DFT results

Task: estimate the SG4 result for Zn2IrSr (space group R3m, rhombohedral) (-3% (0001) biaxial strain).
Answer: atomic volume 21 A^3/atom

Q: What does MACE-MPA-0 (machine-learned potential) give for Ni4RuTa (space group F-43m, cubic) (remark: without LO-TO splitting)?
A: The top zone-centre optical mode is 380 cm-1.

Q: What does TM give for Al4GaN2As3 (space group I-4m2, tetragonal)?
A: The atomic volume is 17 A^3/atom.

Q: What does DFT (r2SCAN) give for spinel magnesium orthosilicate (+3% (110) biaxial strain)?
A: The E_strain is 20.64 meV atom⁻¹ and the mean in-plane stress (negative in compression) is 11.28 GPa.

Task: estimate the DFT (r2SCAN) result for Na4HClBr2 (space group P2/m, monoclinic).
Answer: calculated minimum vertical band gap 4.474 eV

Q: What does r2SCAN+rVV10 give for Sn4Se3S3 (space group P2/m, monoclinic)?
A: The DOS near EF (about ±0.4 eV) is 0.361 states/eV per atom, the highest phonon frequency at q = 0 for the cell used in the calculation is 267.5 cm-1 and the excess enthalpy over a mechanical mixture of R-3m Sn2Se3 and R-3m Sn2S3 is 7.608 meV atom⁻¹.

Q: What does DFT (r2SCAN) give for PbMgF6 (space group R-3, rhombohedral)?
A: The calculated density is 6.180 g/cm³, the mean nearest-neighbour distance is 2.123 Å, the cell length a is 6.654 Å, the length of lattice vector c is 7.263 Å and the ⟨d⟩ from the Mg site to its 12 NNs is 2.567 Å.

Q: What does r2SCAN+D3(BJ) give for Hf2PtS6 (space group P-3m1) (+1% uniaxial strain along [11-20]) (remark: without LO-TO splitting)?
A: The top zone-centre optical mode is 339 cm-1.

Q: What does hybrid DFT (HSE06) give for LiZn9 (space group P4/mmm, tetragonal)?
A: The heat of formation is 0.0 eV/atom.

Task: estimate the BLYP result for MgSr3O (space group Pm-3m, cubic).
Answer: lowest optical phonon frequency at Γ (imaginary shown as negative) 86.64 cm-1

Task: estimate the hybrid DFT (HSE06) result for SnTi3H (space group Pm-3m, cubic).
Answer: heat of formation -0.5 eV/atom

Task: estimate the TM result for AgGa4AlS8 (space group P-42m) (remark: doubtful: the cell isn't fully relaxed).
Answer: harmonic mean of the directional hole effective masses 1.100 m₀

Task: estimate the AM05 result for lithium niobate-type magnesium metatitanate (remark: doubtful: it includes the strain energy of another functional's geometry).
Answer: heat of formation -2.9 eV/atom
Experimentally, MgTiO3 (R-3) has a formation enthalpy of -1572 kJ/mol (powder, 298 K, quoted from thermochemical tables).

Q: What does hybrid DFT (HSE06) give for In3GaN2As2 (space group Cm)?
A: The atomic volume is 20 A^3/atom.

Task: estimate the hybrid DFT (HSE06) result for AlGaCu2Se4 (space group I-4, tetragonal) (+1.8% shear deformation between [110] and [001]).
Answer: mean nearest-neighbour distance 2.415 Å, shortest Se–neighbor distance in the first coordination shell 2.399 Å and longest center-to-vertex distance in the Se coordination polyhedron 2.445 Å

Task: estimate the DFT (r2SCAN) result for ZnHg2CdS4 (space group P3m1, trigonal) (constrained to the MgHg2ZnS4 lattice).
Answer: mean nearest-neighbour distance 2.447 Å and ⟨d⟩ from the Cd site to its 4 NNs 2.506 Å

Task: estimate the LDA (VWN) result for InAgCa2 (space group P4/mmm, tetragonal) (remark: doubtful).
Answer: avg. Fermi velocity vF 4.714 10⁵ m/s

Q: What does DFT (r2SCAN) give for Sc4S4TeSe (space group C2/m, monoclinic)?
A: The calculated minimum vertical band gap is 1.622 eV.

Q: What does TM give for NaBC (space group P6_3/mmc, hexagonal) (-3% (0001) biaxial strain)?
A: The calculated VBM–CBM gap is 0.4 eV.

Q: What does SevenNet-l3i5 (machine-learned potential) give for FeMn3Hf2 (space group R-3m, rhombohedral)?
A: The lowest optical phonon frequency at Γ (imaginary shown as negative) is 98.68 cm-1.

Q: What does hybrid DFT (HSE06) give for Cu2Cs2Cl2IBr (space group Amm2, orthorhombic)?
A: The calculated VBM–CBM gap is 3.4 eV.

Q: What does mBEEF give for TiHfOS (space group P6_3mc, hexagonal)?
A: The heat of formation is -1.8 eV/atom.

Task: estimate the DFT-PBEsol result for Zn2BeS2Se (space group P3m1, trigonal).
Answer: heat of formation -0.8 eV/atom

Task: estimate the DFT (r2SCAN) result for La4Ga2N (space group I4/mmm).
Answer: heat of formation -0.8 eV/atom

Task: estimate the DFT (r2SCAN) result for RhPd5V2 (space group I4/mmm, tetragonal) (remark: doubtful).
Answer: DOS near EF (about ±0.2 eV) 0.857 states/eV per atom, spin polarization ratio near the Fermi energy 62.25 % and maximum spin magnetic moment on a single atom 1.505 μ_B

Q: What does DD-RSH-CAM+SOC give for Pb2SeTe (space group I-42d, tetragonal)?
A: The calculated minimum vertical band gap is 0.854 eV.
Experimentally, PbSe0.5Te0.5 (alloy, Fm-3m) has a band gap of 0.3 eV (300 K, optical gap).

Task: estimate the hybrid DFT (HSE06) result for Ce2Zn2Al4SiGe (space group Amm2) (remark: doubtful).
Answer: heat of formation -0.6 eV/atom

Q: What does PET-OMat-S (machine-learned potential) give for Ru3Hf3BP2 (space group P-62m, hexagonal) (remark: without LO-TO splitting)?
A: The top zone-centre optical mode is 397 cm-1.

Q: What does SCAN0 give for NiCuBa2O4 (space group C2/m, monoclinic) (-3% (001) biaxial strain)?
A: The maximum spin magnetic moment on a single atom is 0.680 μ_B.

Task: estimate the DFT-PBEsol result for Zn2Mg2Se3Te (space group Cm, monoclinic).
Answer: heat of formation -0.7 eV/atom

Task: estimate the hybrid DFT (HSE06) result for V2MoN (space group P4/nmm, tetragonal) (remark: without LO-TO splitting).
Answer: top zone-centre optical mode 575 cm-1

Q: What does PET-OMAD-S (machine-learned potential) give for Be2LiNaSb2 (space group P-3m1, trigonal)?
A: The compression modulus is 37 GPa.